Relaxed structures from a DFT study of Pd on Ta's site in LiTaO3 (R3c)

They can include metastable forms and reference structures, such as a clean host or a free molecule. Learned potentials proposed many of the starting structures, and made any amorphous part.

A periodic cell (Li38O114PdTa37, atomic moments summing to 0.9 μB), relaxed in r2SCAN:
190
Lattice="7.706 10.3812 4.6005 12.8434 -1.483 -4.6005 -5.1374 11.8642 -4.6005" pbc="T T T"
Li 7.705 10.38 -9.125
O 8.365 8.947 -7.5
O 6.138 10.531 -7.498
O 8.618 11.665 -7.499
Li 5.152 8.905 -6.87
Li 10.257 8.908 -6.865
Li 7.703 13.329 -6.862
Ta 10.277 5.929 -6.184
Ta 2.567 10.38 -6.184
Pd 7.708 10.381 -6.25
Ta 10.276 14.832 -6.183
O 12.201 3.016 -5.225
O 9.273 4.61 -5.221
O 6.787 5.721 -5.225
O 11.926 5.725 -5.226
O 4.514 7.471 -5.23
O 9.635 7.462 -5.225
O 1.567 9.057 -5.224
O 6.749 9.051 -5.196
O 11.831 9.071 -5.226
O -0.92 10.175 -5.224
O 4.217 10.174 -5.227
O 9.343 10.216 -5.197
O 1.928 11.914 -5.223
O 7.037 11.888 -5.197
O 12.204 11.917 -5.225
O 4.131 13.51 -5.224
O 9.274 13.511 -5.225
O 6.781 14.61 -5.228
O 11.923 14.624 -5.223
O 9.632 16.365 -5.226
O 11.842 17.957 -5.223
Li 10.276 2.966 -4.567
Li 2.58 7.417 -4.57
Li 7.725 7.416 -4.6
Li 12.837 7.421 -4.569
Li 5.138 11.849 -4.598
Li 0.002 11.862 -4.567
Li 10.265 11.878 -4.59
Li 7.705 16.303 -4.569
Li 12.844 16.312 -4.568
Ta 10.283 -0.001 -3.869
Ta 7.705 4.449 -3.88
Ta 12.844 4.449 -3.882
Ta -0.002 8.896 -3.883
Ta 5.153 8.91 -3.894
Ta 10.255 8.912 -3.898
Ta -2.576 13.341 -3.869
Ta 2.568 13.348 -3.88
Ta 7.703 13.321 -3.898
Ta 12.844 13.347 -3.88
Ta 10.273 17.799 -3.883
Ta 15.41 17.805 -3.868
O 8.627 -0.207 -2.922
O 5.778 1.531 -2.918
O 10.922 1.532 -2.921
O 3.569 3.126 -2.917
O 8.709 3.124 -2.923
O 13.844 3.126 -2.921
O 6.059 4.24 -2.92
O 11.196 4.242 -2.925
O 3.214 5.982 -2.926
O 8.351 5.981 -2.923
O 13.483 5.984 -2.925
O 1.007 7.579 -2.923
O 6.142 7.574 -2.927
O 11.269 7.588 -2.924
O -1.647 8.694 -2.923
O 3.502 8.695 -2.926
O 8.619 8.697 -2.925
O 13.765 8.693 -2.925
O 0.642 10.432 -2.925
O 5.788 10.435 -2.922
O 10.921 10.436 -2.928
O 16.058 10.43 -2.92
O -1.571 12.022 -2.917
O 3.569 12.026 -2.92
O 8.712 12.019 -2.919
O 13.849 12.027 -2.918
O 0.918 13.142 -2.926
O 6.053 13.14 -2.927
O 11.198 13.143 -2.921
O 16.336 13.139 -2.918
O -1.926 14.88 -2.923
O 3.21 14.882 -2.921
O 8.344 14.868 -2.926
O 13.49 14.883 -2.926
O 1.003 16.478 -2.917
O 6.138 16.475 -2.923
O 11.279 16.476 -2.922
O 16.416 16.473 -2.92
O 3.489 17.593 -2.92
O 8.627 17.585 -2.926
O 13.765 17.596 -2.919
O 10.921 19.329 -2.924
Li 7.704 1.481 -2.267
Li 0.004 5.932 -2.267
Li 5.137 5.931 -2.269
Li 10.275 5.935 -2.271
Li 15.408 5.935 -2.267
Li 2.57 10.378 -2.27
Li 7.706 10.382 -2.284
Li 12.844 10.381 -2.268
Li 0 14.831 -2.267
Li 5.136 14.83 -2.268
Li 10.27 14.829 -2.271
Li 15.413 14.828 -2.267
Li 7.704 19.274 -2.267
Ta -0.004 2.961 -1.578
Ta 5.134 2.963 -1.575
Ta 10.27 2.969 -1.581
Ta 2.575 7.419 -1.585
Ta 7.701 7.413 -1.582
Ta 12.835 7.418 -1.585
Ta 17.987 7.413 -1.578
Ta 0.006 11.867 -1.582
Ta 5.139 11.871 -1.581
Ta 10.28 11.86 -1.581
Ta 15.417 11.861 -1.575
Ta 2.569 16.317 -1.575
Ta 7.709 16.303 -1.586
Ta 12.844 16.307 -1.582
Ta 5.136 20.767 -1.578
O 1.923 0.05 -0.617
O 4.131 1.643 -0.609
O 1.637 2.752 -0.603
O 6.784 2.76 -0.621
O 4.494 4.499 -0.62
O 9.63 4.499 -0.622
O 1.572 6.096 -0.622
O 6.702 6.091 -0.622
O 11.839 6.092 -0.622
O 4.22 7.211 -0.622
O 9.351 7.208 -0.625
O 14.486 7.211 -0.624
O 7.063 8.947 -0.621
O 17.351 8.942 -0.605
O 1.927 8.95 -0.624
O 12.199 8.95 -0.622
O 4.136 10.545 -0.623
O 9.275 10.541 -0.618
O 14.412 10.541 -0.618
O 19.55 10.538 -0.615
O 1.649 11.66 -0.621
O 6.786 11.66 -0.619
O 11.928 11.657 -0.622
O 17.063 11.654 -0.611
O 4.493 13.401 -0.623
O 9.636 13.396 -0.623
O 14.771 13.395 -0.622
O 1.569 14.992 -0.62
O 6.704 14.987 -0.62
O 11.844 14.991 -0.62
O 4.217 16.108 -0.62
O 9.357 16.105 -0.624
O 7.066 17.84 -0.625
O 1.929 17.85 -0.612
O 4.135 19.453 -0.603
O 1.65 20.559 -0.617
Li 2.568 4.447 0.034
Li 7.705 4.449 0.037
Li 5.138 8.9 0.034
Li 10.274 8.896 0.034
Li 15.416 8.896 0.034
Li 2.57 13.348 0.037
Li 7.71 13.346 0.034
Li 12.846 13.345 0.037
Li 5.139 17.798 0.033
Ta 5.137 5.934 0.721
Ta 10.273 5.934 0.72
Ta 2.571 10.381 0.72
Ta 7.705 10.381 0.721
Ta 12.841 10.381 0.721
Ta 5.138 14.83 0.721
Ta 10.272 14.829 0.721
O 3.488 5.73 1.675
O 5.784 7.466 1.679
O 10.916 7.466 1.681
O 3.574 9.061 1.684
O 8.709 9.059 1.681
O 13.843 9.056 1.678
O 6.057 10.175 1.679
O 11.194 10.177 1.68
O 8.35 11.915 1.679
O 6.139 13.506 1.683
O 8.628 14.621 1.682
O 5.787 16.363 1.674
Li 7.707 7.416 2.341
Li 5.137 11.861 2.342
Li 10.272 11.864 2.342

A periodic cell (Li38O114PdTa37, charge +2, atomic moments summing to 2.5 μB), relaxed in r2SCAN:
190
Lattice="7.706 10.3812 4.6005 12.8434 -1.483 -4.6005 -5.1374 11.8642 -4.6005" pbc="T T T"
O 8.408 8.976 -7.526
O 6.134 10.472 -7.523
O 8.567 11.693 -7.526
Li 10.309 8.839 -6.943
Li 5.065 8.887 -6.941
Li 7.733 13.409 -6.938
Pd 7.704 10.38 -6.327
Ta 10.277 5.923 -6.187
Ta 2.559 10.38 -6.185
Ta 10.277 14.834 -6.186
O 9.643 7.497 -5.251
O 12.192 3.014 -5.217
O 9.275 4.617 -5.211
O 6.8 5.714 -5.214
O 11.92 5.733 -5.215
O 4.561 7.503 -5.235
O 6.856 9.019 -5.209
O 1.572 9.054 -5.213
O 11.774 9.095 -5.229
O 4.237 10.146 -5.248
O -0.92 10.179 -5.217
O 9.307 10.325 -5.211
O 6.951 11.796 -5.21
O 1.928 11.904 -5.214
O 12.2 11.931 -5.215
O 4.116 13.498 -5.212
O 9.234 13.5 -5.249
O 6.784 14.546 -5.232
O 11.911 14.622 -5.213
O 9.623 16.356 -5.215
O 11.842 17.95 -5.215
Li 10.274 2.966 -4.571
Li 7.771 7.344 -4.566
Li 2.573 7.405 -4.575
Li 12.847 7.422 -4.575
Li 5.046 11.839 -4.56
Li 0 11.861 -4.571
Li 10.299 11.952 -4.559
Li 7.694 16.311 -4.575
Li 12.84 16.311 -4.571
Ta 10.274 -0.003 -3.885
Ta 7.703 4.436 -3.875
Ta 12.825 4.453 -3.874
Ta 0.01 8.907 -3.873
Ta -2.573 13.344 -3.886
Ta 2.556 13.351 -3.874
Ta 12.851 13.35 -3.875
Ta 10.275 17.778 -3.873
Ta 15.408 17.797 -3.886
Ta 10.304 8.832 -3.849
Ta 5.063 8.9 -3.849
Ta 7.743 13.407 -3.848
O 8.593 8.708 -2.983
O 5.809 10.447 -2.983
O 8.708 11.989 -2.981
O 8.634 -0.216 -2.916
O 5.767 1.528 -2.918
O 10.941 1.489 -2.891
O 3.564 3.128 -2.915
O 8.717 3.104 -2.919
O 13.852 3.142 -2.926
O 6.06 4.235 -2.913
O 11.191 4.219 -2.908
O 3.208 5.994 -2.931
O 8.349 5.978 -2.927
O 13.479 5.98 -2.916
O 11.26 7.541 -2.903
O 1.003 7.58 -2.914
O 6.127 7.594 -2.935
O -1.64 8.676 -2.928
O 3.465 8.72 -2.906
O 13.751 8.681 -2.93
O 0.624 10.442 -2.909
O 10.903 10.411 -2.939
O 16.054 10.423 -2.917
O -1.617 12.023 -2.888
O 3.568 12.024 -2.925
O 13.847 12.03 -2.911
O 0.895 13.141 -2.92
O 6.078 13.138 -2.938
O 11.194 13.142 -2.927
O 16.339 13.131 -2.917
O -1.939 14.873 -2.916
O 3.203 14.878 -2.914
O 8.384 14.882 -2.906
O 13.498 14.898 -2.921
O 1.004 16.483 -2.916
O 6.152 16.467 -2.929
O 11.296 16.482 -2.906
O 16.415 16.485 -2.915
O 3.492 17.592 -2.917
O 8.627 17.583 -2.915
O 13.785 17.63 -2.892
O 10.898 19.325 -2.928
Li 7.691 1.469 -2.264
Li -0.005 5.93 -2.265
Li 5.13 5.931 -2.271
Li 15.41 5.928 -2.265
Li 7.703 10.379 -2.267
Li 12.841 10.375 -2.271
Li -0.007 14.844 -2.264
Li 5.137 14.831 -2.271
Li 15.425 14.824 -2.264
Li 7.704 19.28 -2.265
Li 10.264 5.9 -2.242
Li 2.544 10.401 -2.242
Li 10.302 14.836 -2.242
Ta 10.248 2.949 -1.578
Ta -0.015 2.964 -1.581
Ta 5.129 2.965 -1.576
Ta 2.546 7.392 -1.557
Ta 7.693 7.413 -1.584
Ta 12.87 7.405 -1.557
Ta 17.984 7.402 -1.581
Ta -0.003 11.89 -1.578
Ta 5.141 11.872 -1.583
Ta 10.278 11.853 -1.583
Ta 15.412 11.855 -1.575
Ta 2.571 16.316 -1.576
Ta 7.696 16.34 -1.556
Ta 12.867 16.297 -1.579
Ta 5.143 20.771 -1.581
O 1.922 0.056 -0.627
O 4.121 1.642 -0.598
O 1.624 2.752 -0.599
O 6.775 2.754 -0.616
O 4.487 4.496 -0.619
O 9.642 4.479 -0.612
O 1.558 6.079 -0.615
O 6.696 6.097 -0.632
O 11.842 6.091 -0.616
O 4.21 7.209 -0.624
O 9.346 7.204 -0.633
O 14.503 7.208 -0.616
O 1.923 8.943 -0.618
O 7.063 8.949 -0.634
O 12.199 8.941 -0.625
O 17.351 8.93 -0.6
O 4.133 10.547 -0.632
O 9.267 10.541 -0.632
O 14.411 10.536 -0.616
O 19.538 10.534 -0.625
O 11.919 11.649 -0.634
O 17.064 11.646 -0.6
O 1.625 11.655 -0.612
O 6.785 11.654 -0.634
O 4.5 13.397 -0.634
O 9.636 13.392 -0.634
O 14.775 13.39 -0.616
O 1.565 14.998 -0.614
O 6.706 14.992 -0.622
O 11.848 15.009 -0.61
O 4.217 16.11 -0.618
O 9.35 16.108 -0.617
O 1.929 17.854 -0.602
O 7.053 17.856 -0.617
O 4.139 19.46 -0.599
O 1.654 20.552 -0.627
Li 2.56 4.44 0.04
Li 7.702 4.45 0.037
Li 5.137 8.899 0.033
Li 10.27 8.895 0.033
Li 15.419 8.894 0.041
Li 2.571 13.345 0.038
Li 7.707 13.343 0.033
Li 12.84 13.342 0.038
Li 5.133 17.803 0.04
Ta 5.131 5.931 0.721
Ta 10.277 5.935 0.726
Ta 2.568 10.372 0.727
Ta 7.703 10.38 0.723
Ta 12.841 10.376 0.721
Ta 5.137 14.831 0.72
Ta 10.264 14.831 0.727
O 3.487 5.723 1.685
O 5.78 7.462 1.675
O 10.917 7.462 1.683
O 3.568 9.057 1.685
O 8.711 9.06 1.678
O 13.845 9.058 1.687
O 6.055 10.169 1.676
O 11.193 10.175 1.676
O 8.344 11.915 1.675
O 6.137 13.506 1.677
O 8.625 14.624 1.684
O 5.778 16.361 1.685
Li 7.707 7.42 2.33
Li 5.138 11.855 2.33
Li 10.264 11.862 2.33
Li 7.705 10.379 4.593

A periodic cell (Li16O48PdTa15, charge -3, atomic moments summing to 2 μB), relaxed in r2SCAN with forces of up to 0.45 eV/Å left:
80
Lattice="5.1374 -8.8982 0 -5.1374 -8.8982 0 -5.1374 -2.9661 -9.201" pbc="T T T"
Li 0.02 -11.855 -8.932
Ta -5.116 -14.83 -8.49
Ta -7.686 -10.367 -8.484
Ta -2.561 -10.387 -8.483
Ta -5.098 -5.929 -8.483
O -4.178 -19.36 -7.627
O -1.659 -11.75 -7.628
O -4.367 -4.476 -7.621
O -4.119 -16.154 -7.523
O -6.758 -15.025 -7.522
O -1.624 -15.038 -7.515
O -4.459 -13.3 -7.529
O -6.682 -11.7 -7.51
O -4.224 -10.57 -7.526
O -7.01 -8.829 -7.529
O -1.901 -8.844 -7.527
O -4.107 -7.285 -7.531
Li -5.115 -8.887 -6.912
Li -2.403 -13.319 -6.8
Li -0.039 -9.026 -6.806
Li -2.627 -4.348 -6.793
Ta -2.568 -16.305 -6.189
Ta -5.109 -11.888 -6.188
Pd 0.022 -11.86 -6.231
Ta -2.533 -7.396 -6.186
O -3.532 -17.644 -5.217
O -3.245 -14.818 -5.214
O -1.073 -13.352 -5.165
O -6.066 -13.214 -5.215
O -3.471 -12.052 -5.214
O -5.751 -10.337 -5.217
O -0.726 -10.174 -5.161
O -3.547 -8.727 -5.218
O -6.045 -7.623 -5.215
O -0.905 -7.561 -5.217
O -3.202 -5.887 -5.226
O -3.286 -3.163 -5.152
Li -7.693 -10.374 -4.64
Li -2.54 -10.385 -4.643
Li -5.099 -5.903 -4.624
Li 0.025 -5.929 -4.484
Ta -2.465 -13.35 -3.917
Ta -0.019 -8.968 -3.922
Ta -5.117 -8.895 -3.899
Ta -2.582 -4.37 -3.911
O -1.618 -17.995 -2.919
O -1.573 -14.697 -2.853
O -4.204 -13.556 -2.947
O 0.93 -13.55 -2.913
O -1.889 -11.811 -2.905
O -4.116 -10.215 -2.922
O 1.032 -10.239 -2.912
O -1.631 -9.067 -2.852
O -4.465 -7.371 -2.925
O 0.667 -7.368 -2.949
O -1.542 -5.781 -2.946
O -1.852 -2.929 -2.852
Li 0.024 -11.867 -2.319
Li -2.507 -7.364 -2.242
Li 2.529 -7.399 -2.242
Li 0.06 -3.015 -2.242
Ta 0.017 -5.932 -1.661
Ta 0.02 -14.846 -1.585
Ta -2.551 -10.369 -1.591
Ta 2.604 -10.377 -1.585
O -3.548 -11.734 -0.669
O 1.915 -8.837 -0.669
O -0.982 -7.253 -0.65
O -3.442 -6.113 -0.664
O 1.665 -6.143 -0.654
O -0.966 -16.157 -0.612
O -0.617 -13.3 -0.616
O 1.591 -11.7 -0.613
O -0.903 -10.584 -0.606
O -3.196 -8.857 -0.614
O -0.621 -4.405 -0.649
O -0.906 -1.675 -0.604
Li 0.01 -8.863 -0.011
Li 2.566 -4.484 -0.002
Li -2.502 -4.444 0

A periodic cell (Li38O114PdTa37, charge -1), relaxed in r2SCAN with forces of up to 0.12 eV/Å left:
190
Lattice="7.706 10.3812 4.6005 12.8434 -1.483 -4.6005 -5.1374 11.8642 -4.6005" pbc="T T T"
Li 7.708 10.383 -9.081
O 8.36 8.935 -7.507
O 6.126 10.539 -7.506
O 8.632 11.67 -7.509
Li 5.196 8.908 -6.83
Li 10.232 8.946 -6.825
Li 7.686 13.291 -6.829
Pd 7.706 10.382 -6.272
Ta 10.275 5.933 -6.18
Ta 2.571 10.381 -6.18
Ta 10.275 14.828 -6.181
O 12.202 3.013 -5.227
O 9.272 4.604 -5.225
O 6.784 5.722 -5.228
O 11.924 5.722 -5.228
O 9.632 7.446 -5.208
O 4.494 7.456 -5.227
O 6.7 9.045 -5.203
O 1.564 9.059 -5.226
O 11.849 9.062 -5.225
O -0.922 10.174 -5.226
O 4.202 10.183 -5.209
O 9.37 10.175 -5.206
O 1.922 11.917 -5.226
O 7.054 11.923 -5.204
O 12.204 11.912 -5.228
O 4.134 13.511 -5.227
O 9.288 13.516 -5.208
O 6.78 14.627 -5.227
O 11.929 14.625 -5.227
O 9.634 16.364 -5.228
O 11.843 17.958 -5.225
Li 10.277 2.965 -4.566
Li 2.58 7.423 -4.563
Li 7.712 7.441 -4.612
Li 12.832 7.419 -4.563
Li 5.161 11.847 -4.612
Li 0.001 11.862 -4.565
Li 10.251 11.853 -4.611
Li 7.709 16.299 -4.563
Li 12.844 16.313 -4.566
Ta 10.279 -0.005 -3.863
Ta 12.859 4.448 -3.89
Ta 7.706 4.452 -3.883
Ta -0.009 8.885 -3.889
Ta 5.205 8.91 -3.915
Ta 10.231 8.948 -3.914
Ta -2.574 13.345 -3.864
Ta 2.571 13.345 -3.883
Ta 7.684 13.284 -3.914
Ta 12.84 13.345 -3.883
Ta 10.268 17.81 -3.89
Ta 15.414 17.801 -3.863
O 8.617 -0.202 -2.925
O 5.783 1.531 -2.92
O 10.917 1.537 -2.927
O 3.572 3.124 -2.918
O 8.707 3.128 -2.927
O 13.846 3.123 -2.92
O 6.058 4.242 -2.924
O 11.202 4.245 -2.929
O 3.215 5.972 -2.921
O 8.354 5.975 -2.918
O 13.487 5.981 -2.926
O 1.004 7.576 -2.924
O 6.146 7.56 -2.915
O 11.282 7.595 -2.926
O -1.65 8.694 -2.921
O 3.505 8.678 -2.928
O 8.628 8.691 -2.899
O 13.772 8.698 -2.921
O 0.644 10.424 -2.93
O 5.78 10.43 -2.898
O 10.929 10.442 -2.917
O 16.059 10.432 -2.92
O -1.56 12.024 -2.926
O 3.566 12.025 -2.916
O 8.71 12.026 -2.898
O 13.848 12.024 -2.923
O 0.924 13.142 -2.928
O 6.043 13.143 -2.917
O 11.199 13.146 -2.918
O 16.333 13.142 -2.919
O -1.915 14.885 -2.925
O 3.213 14.88 -2.925
O 8.332 14.872 -2.928
O 13.487 14.876 -2.928
O 1.002 16.473 -2.918
O 6.132 16.476 -2.92
O 11.272 16.477 -2.928
O 16.417 16.462 -2.923
O 3.487 17.591 -2.92
O 8.627 17.589 -2.926
O 13.761 17.585 -2.927
O 10.923 19.329 -2.922
Li 7.706 1.485 -2.266
Li 0.007 5.932 -2.263
Li 5.139 5.93 -2.266
Li 10.281 5.947 -2.282
Li 15.408 5.937 -2.264
Li 2.58 10.366 -2.282
Li 7.705 10.38 -2.283
Li 12.843 10.381 -2.266
Li 0.002 14.827 -2.266
Li 5.136 14.828 -2.266
Li 10.258 14.827 -2.281
Li 15.409 14.828 -2.266
Li 7.703 19.272 -2.263
Ta -0.001 2.959 -1.576
Ta 5.137 2.962 -1.576
Ta 10.278 2.975 -1.583
Ta 2.592 7.436 -1.6
Ta 7.702 7.414 -1.584
Ta 12.815 7.423 -1.6
Ta 17.988 7.416 -1.576
Ta 0.008 11.856 -1.583
Ta 5.141 11.868 -1.583
Ta 10.278 11.859 -1.583
Ta 15.416 11.864 -1.576
Ta 2.567 16.315 -1.576
Ta 7.714 16.283 -1.599
Ta 12.835 16.31 -1.583
Ta 5.134 20.766 -1.576
O 1.927 0.051 -0.62
O 4.137 1.644 -0.618
O 1.644 2.756 -0.611
O 6.787 2.763 -0.624
O 4.496 4.499 -0.623
O 9.627 4.5 -0.623
O 1.573 6.105 -0.626
O 6.705 6.086 -0.615
O 11.837 6.09 -0.622
O 4.224 7.21 -0.618
O 9.352 7.206 -0.619
O 14.479 7.208 -0.627
O 7.062 8.945 -0.615
O 17.343 8.944 -0.611
O 1.927 8.953 -0.624
O 12.197 8.952 -0.618
O 4.135 10.545 -0.617
O 9.276 10.541 -0.613
O 14.409 10.542 -0.621
O 19.545 10.541 -0.619
O 1.654 11.661 -0.623
O 6.786 11.66 -0.614
O 11.929 11.661 -0.617
O 17.06 11.658 -0.619
O 4.489 13.399 -0.617
O 9.635 13.394 -0.619
O 14.766 13.394 -0.624
O 1.57 14.988 -0.622
O 6.702 14.984 -0.617
O 11.842 14.984 -0.621
O 4.218 16.105 -0.622
O 9.359 16.104 -0.624
O 1.926 17.844 -0.62
O 7.07 17.834 -0.627
O 4.135 19.445 -0.61
O 1.651 20.554 -0.62
Li 7.706 4.447 0.038
Li 2.573 4.453 0.031
Li 5.139 8.901 0.034
Li 10.273 8.895 0.034
Li 15.407 8.897 0.031
Li 2.57 13.348 0.038
Li 7.71 13.344 0.034
Li 12.846 13.345 0.038
Li 5.141 17.79 0.031
Ta 5.137 5.933 0.722
Ta 10.272 5.936 0.72
Ta 2.574 10.382 0.72
Ta 7.706 10.381 0.721
Ta 12.842 10.381 0.723
Ta 5.138 14.829 0.722
Ta 10.273 14.825 0.72
O 3.491 5.732 1.675
O 5.786 7.464 1.681
O 10.916 7.465 1.678
O 3.575 9.06 1.68
O 8.707 9.056 1.682
O 13.841 9.056 1.676
O 6.058 10.178 1.681
O 11.194 10.177 1.681
O 8.354 11.912 1.68
O 6.139 13.504 1.682
O 8.627 14.62 1.679
O 5.787 16.359 1.674
Li 7.706 7.413 2.344
Li 5.136 11.863 2.344
Li 10.275 11.864 2.344

A periodic cell (Li16O48PdTa15, charge -5), relaxed in r2SCAN with forces of up to 0.17 eV/Å left:
80
Lattice="5.1374 -8.8982 0 -5.1374 -8.8982 0 -5.1374 -2.9661 -9.201" pbc="T T T"
Li -0.011 -11.844 -8.809
Ta -5.151 -14.823 -8.498
Ta -7.724 -10.361 -8.503
Ta -2.589 -10.378 -8.497
Ta -5.126 -5.919 -8.499
O -4.216 -19.306 -7.685
O -1.718 -11.773 -7.71
O -4.361 -4.484 -7.673
O -4.166 -16.162 -7.532
O -6.791 -14.999 -7.522
O -1.673 -15.04 -7.518
O -4.478 -13.301 -7.535
O -6.7 -11.697 -7.51
O -4.258 -10.557 -7.534
O -7.033 -8.823 -7.542
O -1.931 -8.821 -7.521
O -4.146 -7.288 -7.532
Li -5.148 -8.885 -6.933
Li -2.353 -13.291 -6.796
Li -0.075 -9.081 -6.78
Li -2.711 -4.279 -6.774
Ta -2.614 -16.287 -6.213
Ta -5.141 -11.901 -6.206
Ta -2.549 -7.382 -6.198
Pd -0.023 -11.846 -6.131
O -3.579 -17.652 -5.244
O -3.317 -14.835 -5.216
O -1.142 -13.472 -5.18
O -6.054 -13.233 -5.215
O -3.489 -12.044 -5.224
O -5.768 -10.336 -5.22
O -0.858 -10.085 -5.157
O -3.582 -8.704 -5.214
O -6.092 -7.628 -5.22
O -0.932 -7.519 -5.215
O -3.24 -5.878 -5.231
O -3.188 -3.146 -5.172
Li -2.588 -19.254 -4.639
Li -2.605 -10.38 -4.6
Li -5.119 -5.923 -4.627
Li -0.012 -5.93 -4.461
Ta -2.506 -13.348 -3.943
Ta -0.041 -8.956 -3.938
Ta -5.154 -8.89 -3.914
Ta -2.603 -4.369 -3.919
O -4.264 -13.552 -2.955
O -1.567 -5.812 -2.955
O -1.656 -17.994 -2.932
O 0.872 -13.531 -2.933
O -1.914 -11.786 -2.926
O 1.009 -10.269 -2.94
O -4.147 -10.206 -2.935
O -4.505 -7.363 -2.939
O 0.655 -7.345 -2.947
O -1.618 -14.688 -2.827
O -1.653 -9.049 -2.821
O -1.872 -2.943 -2.82
Li -0.013 -11.859 -2.362
Li -2.527 -7.35 -2.224
Li 2.481 -7.387 -2.221
Li 0.031 -3.019 -2.222
Ta -0.014 -5.922 -1.684
Ta -0.019 -14.83 -1.599
Ta -2.573 -10.358 -1.606
Ta 2.564 -10.374 -1.598
O -3.568 -11.742 -0.692
O 1.857 -8.836 -0.7
O -1.009 -7.257 -0.671
O -3.456 -6.085 -0.71
O 1.639 -6.137 -0.671
O -0.652 -4.4 -0.659
O -0.994 -16.145 -0.621
O -0.66 -13.292 -0.61
O 1.557 -11.701 -0.609
O -0.927 -10.58 -0.607
O -3.236 -8.858 -0.617
O -0.945 -1.671 -0.616
Li -0.029 -8.835 -0.017
Li 2.518 -4.483 -0.022
Li -2.518 -4.448 -0.014

A periodic cell (Li16O48PdTa15, charge +2, net moment 3 μB), relaxed in HSE06 with forces of up to 0.12 eV/Å left:
80
Lattice="5.1374 -8.8982 0 -5.1374 -8.8982 0 -5.1374 -2.9661 -9.201" pbc="T T T"
Li -7.682 -16.288 -9.172
Li -2.597 -16.315 -9.172
Li -5.117 -11.896 -9.171
Ta -5.138 -14.832 -8.503
Ta -7.728 -10.385 -8.475
Ta -2.559 -10.405 -8.471
Ta -5.129 -5.914 -8.47
O -4.278 -19.458 -7.528
O -4.089 -16.091 -7.519
O -6.757 -15.104 -7.528
O -1.596 -14.994 -7.472
O -4.565 -13.284 -7.529
O -1.56 -11.773 -7.523
O -6.766 -11.678 -7.463
O -4.201 -10.616 -7.511
O -1.912 -8.912 -7.474
O -7.091 -8.842 -7.514
O -4.116 -7.228 -7.504
O -4.433 -4.36 -7.528
Li -5.094 -17.713 -6.951
Li -7.655 -13.429 -6.959
Li -2.664 -13.359 -6.955
Li -5.136 -8.904 -6.863
Pd 0.001 -11.866 -6.359
Ta -2.54 -16.318 -6.189
Ta -5.15 -11.848 -6.186
Ta -2.578 -7.445 -6.188
O -3.603 -17.592 -5.224
O -3.127 -14.735 -5.223
O -0.841 -13.203 -5.205
O -6.206 -13.144 -5.212
O -3.514 -12.121 -5.218
O -0.737 -10.462 -5.212
O -5.756 -10.324 -5.217
O -3.579 -8.723 -5.21
O -0.917 -7.703 -5.219
O -6.063 -7.637 -5.21
O -3.147 -5.873 -5.229
O -3.553 -3.028 -5.211
Li -2.538 -19.182 -4.563
Li -5.132 -14.833 -4.647
Li -2.662 -10.411 -4.565
Li -5.058 -6.006 -4.573
Ta -5.137 -8.899 -3.87
Ta -2.669 -13.353 -3.823
Ta 0.047 -8.806 -3.819
Ta -2.516 -4.54 -3.821
O 0.917 -13.548 -2.976
O -1.919 -11.811 -2.974
O 1.003 -10.223 -2.969
O -1.642 -18.02 -2.923
O -1.582 -14.629 -2.914
O -4.25 -13.547 -2.863
O -4.121 -10.204 -2.914
O -1.603 -9.112 -2.927
O -4.509 -7.356 -2.926
O 0.671 -7.336 -2.865
O -1.554 -5.805 -2.857
O -1.952 -2.944 -2.93
Li -2.523 -16.325 -2.271
Li 0 -11.866 -2.289
Li -2.598 -7.458 -2.273
Li -0.019 -2.927 -2.273
Ta -0.012 -14.83 -1.59
Ta -2.554 -10.379 -1.59
Ta 2.572 -10.402 -1.589
Ta 0.003 -5.934 -1.469
O -1.017 -16.131 -0.629
O -0.622 -13.295 -0.634
O -3.562 -11.67 -0.602
O 1.564 -11.691 -0.626
O -0.926 -10.597 -0.627
O 1.957 -8.865 -0.611
O -3.171 -8.839 -0.637
O -0.994 -7.249 -0.552
O -3.519 -6.149 -0.602
O 1.644 -6.136 -0.555
O -0.636 -4.401 -0.563
O -0.929 -1.717 -0.631
Li -5.132 -8.902 -0.041
